{"compound": "In3Ga2AlN6", "space_group": "Cm", "method": "AM05", "theoretical bandgap [eV]": 0.61}
{"compound": "cubic BaTiO3", "space_group": "Pm-3m", "system": "biaxially strained by +3% in the (110) plane", "experiment": "unstrained BaTiO3 (Pm-3m): band gap = 3.41 eV (thermal gap from high-temperature equilibrium conductivity (above 600 C), conductivity minimum vs PO2)", "method": "GW (G₀W₀@PBE)", "theoretical bandgap [eV]": 2.70}
{"compound": "corundum V2O3", "system": "-1.2% [0001] uniaxial strain", "experiment": "unstrained V2O3 (monoclinic, antiferromagnetic insulator, C2/c): band gap = 0.75 eV (single crystal, optical conductivity)", "method": "r²SCAN+rVV10", "theoretical bandgap [eV]": 0.00}
{"compound": "ZrSi3O8", "space_group": "P2/m", "method": "HSE03", "theoretical bandgap [eV]": 2.64}
{"compound": "Mg2SnGeO6", "space_group": "R3", "system": "under an applied pressure of 8 GPa", "method": "PBE0@PBE", "theoretical bandgap [eV]": 6.02}
{"compound": "HAlO2", "space_group": "Pa-3", "system": "+1.6% [001] uniaxial strain", "method": "DFT-PBEsol", "theoretical bandgap [eV]": 5.27}
{"compound": "hexagonal diamond (C)", "system": "biaxially strained by -4.5% in the (10-10) plane", "experiment": "unstrained C (diamond, Fd-3m): band gap = 5.4 eV (0 K)", "method": "HSEsol", "theoretical bandgap [eV]": 3.77}
{"compound": "β-SiBr4", "system": "+1.5% strain along the [001] axis, no transverse cell relaxation", "method": "DFT (LDA)", "theoretical bandgap [eV]": 3.68}
{"compound": "Cs4HgCdTe2", "space_group": "R-3m", "system": "biaxially strained by -2% in the (0001) plane", "method": "HSE06@PBE", "theoretical bandgap [eV]": 2.23}
{"compound": "GeSi4", "space_group": "C2/m", "system": "+2% uniaxial strain along [010]", "experiment": "Si0.8Ge0.2 (alloy, amorphous): optical gap = 1.62 eV (film, hydrogenated (a-Si1-xGex:H), glow discharge)", "method": "DFT (LDA)", "theoretical bandgap [eV]": 0.41}
{"compound": "Bi2TeSe", "space_group": "P3m1", "method": "r²SCAN+rVV10", "theoretical bandgap [eV]": 0.24}
{"compound": "Sn3SiO8", "space_group": "R-3", "method": "DFT-HSE06", "theoretical bandgap [eV]": 2.96}
{"compound": "CdZn2Se3", "space_group": "P3m1", "method": "HSE06+D3(BJ)", "theoretical bandgap [eV]": 1.75}
{"compound": "GeSi2", "space_group": "P3m1", "system": "-2% uniaxial strain along [0001]", "method": "GW (G₀W₀@PBE)", "theoretical bandgap [eV]": 0.72}
{"compound": "LiCrF3", "space_group": "P213", "method": "revPBE", "theoretical bandgap [eV]": 0.00}
{"compound": "InAlN2", "space_group": "Pna21", "experiment": "Al0.5In0.5N (alloy, wurtzite, P63mc): optical gap = 2.56 eV (film, sputtered on sapphire, degenerate n-type 10^20-10^21 cm-3, Burstein-Moss shifted)", "method": "HSE06@PBE", "theoretical bandgap [eV]": 2.75}
{"compound": "MgGa2GeN4", "space_group": "I-4", "method": "HSE06@PBE", "theoretical bandgap [eV]": 3.26}
{"compound": "Ga4TeSe3", "space_group": "P2/m", "system": "+4.5% biaxial strain in the (001) plane", "method": "r²SCAN+D3(BJ)", "theoretical bandgap [eV]": 0.31}
{"compound": "HfZr3O8", "space_group": "P-4m2", "system": "biaxially strained by -1.5% in the (001) plane", "method": "rSCAN", "theoretical bandgap [eV]": 4.73}
{"compound": "MgCdGa2Al2O8", "space_group": "Imm2", "system": "+1% [100] uniaxial strain", "method": "DFT-r2SCAN", "theoretical bandgap [eV]": 3.45}
{"compound": "Ge5SiN8", "space_group": "F-43m", "system": "+0.5% uniaxial strain along [001]", "method": "DFT-PBE", "theoretical bandgap [eV]": 1.87}
{"compound": "fluorite-type SiO2", "space_group": "Fm-3m", "experiment": "SiO2 (phase not stated): band gap = 9.0 eV (300 K)", "method": "HSE06@PBE", "theoretical bandgap [eV]": 3.64}
{"compound": "SrTiO3", "space_group": "Amm2", "system": "under an applied pressure of 6 GPa", "experiment": "SrTiO3 (Pm-3m) at ambient pressure: band gap = 3.2 eV (bulk)", "method": "HSEsol", "theoretical bandgap [eV]": 3.29}
{"compound": "InAl3N4", "space_group": "Cm", "system": "-1% [001] uniaxial strain", "method": "HSE06@PBE", "theoretical bandgap [eV]": 3.53}
{"compound": "Li2ClBr", "space_group": "R-3m", "system": "[1-100]–[0001] shear strain: +2.25%", "method": "PBE+D3", "theoretical bandgap [eV]": 4.99}
{"compound": "LuNbO4", "space_group": "P-4m2", "method": "r²SCAN0", "theoretical bandgap [eV]": 4.09}
{"compound": "CuPt-ordered InGaP2", "experiment": "band gap = 1.8 eV (spontaneously ordered sample, approximate value)", "method": "TPSS", "theoretical bandgap [eV]": 0.86}
{"compound": "CdZn3F8", "space_group": "C2/m", "method": "HSE06@PBE", "theoretical bandgap [eV]": 5.62}
{"compound": "PbSiP2", "space_group": "R3m", "system": "biaxially strained by +0.8% in the (0001) plane", "method": "r²SCAN+rVV10", "theoretical bandgap [eV]": 0.45}
{"compound": "SnSi7C8", "space_group": "P3m1", "system": "-1.2% biaxial strain in the (0001) plane", "method": "DFT-PBE", "theoretical bandgap [eV]": 0.69}
{"compound": "wurtzite AlN", "space_group": "P63mc", "system": "+1% uniaxial strain along [1-100], other dimensions held", "experiment": "unstrained AlN (hexagonal, P63mc): band gap = 6.0 eV", "method": "PBE+D3(BJ)", "theoretical bandgap [eV]": 4.08}
{"compound": "Sc3GaO6", "space_group": "R3", "method": "DFT (LDA)", "theoretical bandgap [eV]": 4.31}